formula  symmetry  system  functional  remark  result  measured
Zr3Ge3N8  R3  neutral N vacancy defect (Vac_N) (next to 3 Ge), 28-atom host supercell, chemical potentials taken from the elemental phases  PBE  -  E_f 1.82 eV  -
NiSb2  Pnnm  -  PBE  -  average volume per atom 21.6 Å3/atom  volume 19.00 Å³/atom (diffraction)
Ta2O5  Cmmm  neutral O vacancy defect (Vac_O) (site 2 of 3), -1% biaxial (001) strain, 28-atom supercell, Ta-rich conditions  LDA  doubtful: it includes the strain energy of another functional's geometry  E_f 2.08 eV  -
Cu3TeS3Cl  Cm  under -1.6% of biaxial strain in the (10-10) plane  LDA  -  calculated max. energy gap near E_F 0.674 eV; calculated gap between the highest occupied and lowest unoccupied levels 0.674 eV  -
TiGeSi  C2/c  (001) surface, 10.8 Å film  PBE  -  density of states N(E) averaged over approximately E_F ± 0.2 eV 0.655 states/eV per atom  -
Si3C2Ge  P3m1  -  MACE-MPA-0 (machine-learned potential)  -  average volume per atom 14.2 Å3/atom  -
zinc-blende GaAs(110)  -  10.2 Å thick film  PBE  -  surface energy per unit area 0.58 J/m^2  surface energy 0.86 J/m² (zinc-blende, (110) face)
Ga5As4Sb  Cm  -  PET-OMAD-S+D3(BJ) (machine-learned potential)  -  elastic Debye temperature θ_D 296.8 K  -
FeNiB  Ima2  -  PBEsol  -  unit-cell parameter a 4.188 Å; b lattice parameter 4.986 Å; cell parameter along the c axis 4.955 Å  -
TaSn2S5Se  -  neutral Sn-on-S antisite (site 3 of 3) in a sheet, 36-atom cell, from the pure elements  PBEsol  doubtful  E_f 1.44 eV  -
Nb2ZrHf3C3N3  Pm  -  PBE  -  E_form -1.33 eV atom⁻¹  -
PtCo3GeSi3  R3  Ga dopant on a Co site (Ga_Co), 16.7% Ga-doped  WC  -  density of states N(E) averaged over approximately E_F ± 0.4 eV 0.488 states/eV per atom  -